First-principles data

* AsCrS3 (#62): r2SCAN+rVV10 volume 19.4 Å³ per atom
* Au8Ga2Mn (#2): r2SCAN meta-GGA volume 17.6 Å³ per atom
* As4Ni2Pd2TiZr2 (#6): r2SCAN meta-GGA volume 16.6 Å³ per atom
* B5K2NaO10Zn (#15): r2SCAN meta-GGA volume 12.9 Å³ per atom
* Br4CdCsTl (#11): r2SCAN+rVV10 volume 35.6 Å³ per atom
* C4H6FeO6 (#19): r2SCAN+U+rVV10 volume 9.1 Å³ per atom; vs expt.: volume = 9.27 Å³/atom (173 K, diffraction)
* Li2Mg6Pd (P-3m1): r2SCAN meta-GGA volume 19.3 Å³ per atom
* CsTlHfCl6 (P-31c): r2SCAN+rVV10 volume 35.0 Å³ per atom
* Ba6BiP3 (#11): r2SCAN+rVV10 volume 40.1 Å³ per atom
* DyCuPb (P63mc): r2SCAN meta-GGA volume 22.2 Å³ per atom
* SrCaGe3 (Cmcm): r2SCAN meta-GGA volume 25.5 Å³ per atom
* CuMoO4 (P21/c): r2SCAN meta-GGA volume 13.0 Å³ per atom; vs expt.: CuMoO4 (P-1): volume = 11.13 Å³/atom (diffraction)
* O8TeTi3 (#1): r2SCAN meta-GGA volume 18.2 Å³ per atom
* Cd2Cs3KPb2 (#6): r2SCAN meta-GGA volume 45.9 Å³ per atom
* Li7Cu6O12 (P-1): r2SCAN meta-GGA volume 10.2 Å³ per atom
* BiC2KO6 (#15): r2SCAN meta-GGA volume 13.9 Å³ per atom